## ScGa2AlN4 (P-42m), -0.5% biaxial strain in the (001) plane
DFT (PBEsol) results
average volume per atom: 12 Å³/atom

## ScSi2NbO8 (I-4m2)
DFT (PBE) results
average volume per atom: 11 Å³/atom

## rhombohedral GeS (R3m), +1% uniaxial strain along [0001]
MACE-MPA-0 (machine-learned potential) results
average volume per atom: 21 Å³/atom
experiment: unstrained GeS (Pnma): volume = 20.48 Å³/atom (diffraction)

## AlAsO4 (I-4)
CHGNet 0.3.0 (machine-learned potential) results
average volume per atom: 17 Å³/atom
experiment: AlAsO4 (P3121): volume = 13.66 Å³/atom (diffraction)